DFT (PBEsol) run on Bi2O6W (Aea2) finished: atomic volume = 14 Å3/atom; vs lab value: Bi2O6W (Pca21): volume 13.53 Å³/atom (296 K, diffraction)
r2SCAN+rVV10 run on Heusler MnNi2Sn finished: atomic volume = 13 Å3/atom; vs lab value: volume 13.85 Å³/atom (diffraction)
DFT (PBEsol) run on klockmannite CuSe (P63/mmc), -0.8% biaxial strain in the (0001) plane finished: atomic volume = 19 Å3/atom; vs lab value: unstrained CuSe (P63/mmc): volume 19.31 Å³/atom (diffraction)
DFT (PBE) run on CoLiO4P (Pnma), +3% uniaxial deformation along [010] finished: atomic volume = 10 Å3/atom; vs lab value: unstrained CoLiO4P (Pnma): volume 10.15 Å³/atom (298 K, diffraction)
SevenNet-l3i5 (machine-learned potential) run on Ag2AlInO4 (P1) finished: atomic volume = 13 Å3/atom
DFT (PBE) run on AsClMg2 (P3m1), (0001) biaxial strain, ε = -2.4% finished: atomic volume = 23 Å3/atom
WC run on O3W (Pm-3m), -3% uniaxial deformation along [110] finished: atomic volume = 14 Å3/atom; vs lab value: unstrained O3W (P21/c): volume 13.24 Å³/atom (diffraction)
DFT (PBE) run on M'-type O4TaY finished: atomic volume = 13 Å3/atom; vs lab value: volume 12.22 Å³/atom (diffraction)
rev-vdW-DF2 run on MoS8TaW2 (Pmm2) finished: atomic volume = 18 Å3/atom
DFT (PBEsol) run on lisitsynite (BKO6Si2), +1.5% uniaxial deformation along [001] finished: atomic volume = 12 Å3/atom; vs lab value: unstrained BKO6Si2 (P212121): volume 12.23 Å³/atom (diffraction)
DFT (PBE) run on cassiterite (O2Sn), (001) biaxial strain, ε = -1.6% finished: atomic volume = 12 Å3/atom; vs lab value: unstrained O2Sn (P42/mnm): volume 11.91 Å³/atom (diffraction)
DFT (PBEsol) run on B20 RuGe (P213), +1.5% biaxial strain in the (001) plane finished: atomic volume = 14 Å3/atom
r2SCAN meta-GGA run on rock-salt RbH (Fm-3m) finished: atomic volume = 27 Å3/atom; vs lab value: volume 27.35 Å³/atom (298 K, diffraction)
PET-OMat-S (machine-learned potential) run on Ni3CuAl4 (P4/mmm), -1.5% uniaxial strain along [001] finished: atomic volume = 12 Å3/atom
rev-vdW-DF2 run on rock salt SeSn (Fm-3m) finished: atomic volume = 27 Å3/atom; vs lab value: volume 27.27 Å³/atom (diffraction)
DFT-LDA run on MgGeN2 (P3m1), +1% biaxial strain in the (0001) plane finished: atomic volume = 12 Å3/atom
PET-OMAD-S (machine-learned potential) run on beta-Sn (I41/amd) finished: atomic volume = 27 Å3/atom; vs lab value: volume 27.05 Å³/atom (diffraction)
DFT (PBEsol) run on rock-salt YBi (Fm-3m) finished: atomic volume = 30 Å3/atom
PET-MAD-S 1.6 (machine-learned potential) run on NbSi2Ta (Pmm2), external pressure of 2.5 GPa finished: atomic volume = 16 Å3/atom
PET-OMAD-S (machine-learned potential) run on In4P2AsSb (Cm) finished: atomic volume = 28 Å3/atom
MACE-MPA-0 (machine-learned potential) run on GeIn2O6Zn (P-6m2) finished: atomic volume = 12 Å3/atom
rigid-ion Morse (force field) run on GeO8Ti2Zr (P2), +3% uniaxial deformation along [010] finished: atomic volume = 12 Å3/atom
DFT-LDA run on AsGaIn4Sb4 (R-3m) finished: atomic volume = 25 Å3/atom
PET-OMat-S+D3(BJ) (machine-learned potential) run on Cd4HgSe2Te3 (Imm2), +1% biaxial strain in the (100) plane finished: atomic volume = 33 Å3/atom
PBE+D3 run on AlInO3 (R3c), (11-20) biaxial strain, ε = +1.5% finished: atomic volume = 11 Å3/atom
DFT-LDA run on AgIn (C2/m), -1.5% biaxial strain in the (001) plane finished: atomic volume = 19 Å3/atom
DFT (PBE) run on LuO4Ta (P-4m2) (remark: doubtful) finished: atomic volume = 11 Å3/atom; vs lab value: LuO4Ta (P2/c): volume 11.92 Å³/atom (diffraction)
rev-vdW-DF2 run on In2PSbSr (P63mc), +0.5% uniaxial deformation along [0001] finished: atomic volume = 31 Å3/atom
MACE-MPA-0 (machine-learned potential) run on In2Al2PAs3 (R3m) finished: atomic volume = 26 Å3/atom
TPSS run on BaPb3 (R-3m) finished: atomic volume = 34 Å3/atom
DFT (PBEsol) run on MgO4SnZn (Imma), (001) biaxial strain, ε = +3% finished: atomic volume = 12 Å3/atom
PET-OMat-S (machine-learned potential) run on Br6Cs2Se (Fm-3m) finished: atomic volume = 39 Å3/atom